{"compound": "PtGe2", "space_group": "P21/c", "measured": "PtGe2 (Pnnm): volume = 17.39 Å³/atom (diffraction)", "method": "PET-OMat-S (machine-learned potential)", "volume [Å³ per atom]": 18.9}
{"compound": "AuGaMg2Sr", "space_group": "I4mm, tetragonal", "method": "r2SCAN", "volume [Å³ per atom]": 23.9}